| Compound | Space group | Case | Theory | Net moment [μB per atom] | expt. |
|---|---|---|---|---|---|
| orthorhombic Cr9IrPt2Sc2 | Cmcm, orthorhombic | - | PBE | 0.00 | - |
| orthorhombic FeGeNiO4 | Pnma, orthorhombic | - | PBE+U | 0.00 | - |
| orthorhombic KOTeTi | Pmm2, orthorhombic | +2% (010) biaxial strain | PBEsol | 0.26 | - |
| hexagonal CErInNb | P6_3mc, hexagonal | - | PBE | 0.68 | - |
| cubic Co8Ge7Mo6Ni8 | Fm-3m, cubic | - | PBE | 0.19 | - |
| filled skutterudite EuGe12Pt4 | - | - | PBE+U | 0.41 | - |
| tetragonal CoSn3 | P4_2/mnm, tetragonal | - | TPSS | 0.22 | - |
| rutile-type iron(II) fluoride | - | +3.38% [110]/[001] shear strain | PBE | 0.00 | FeF2 (amorphous): saturation moment per atom = 1.3 μB (film, approximate; saturated at high field, below 21 K, magnetization) |
| tetragonal CoFeMn | I4mm, tetragonal | - | r2SCAN | 2.53 | - |
| stannite copper manganese tin sulfide | - | uniaxial [100] strain of +1.5% | r²SCAN+rVV10 | 0.62 | unstrained Cu2MnSnS4 (I-42m): saturation moment per atom = 0.5875 μB (in a saturating field, 1.4 K, vibrating-sample magnetometry) |
| CoNiSi | Amm2 | on the lattice of PtNiSi | PBEsol | 0.28 | - |
| trigonal Mg2Nb2O9V2 | P-3c1, trigonal | - | PBE+U | 0.00 | - |
| orthorhombic Co5Ga2P | Pbam, orthorhombic | - | PBE | 0.22 | - |
| L12 FeNi3 | Pm-3m | +0.5% uniaxial strain along [001] | WC | 1.18 | unstrained FeNi3 (Pm-3m): saturation moment per atom = 1.183 μB (magnetic induction) |
| tetragonal Fe2MnNi5Pt4 | P4mm, tetragonal | uniaxial [001] strain of +1.5% | PBEsol | 1.17 | - |
| orthorhombic O6Pb2RuTi | Pmm2, orthorhombic | +0.8% (001) biaxial strain | PBE | 0.08 | - |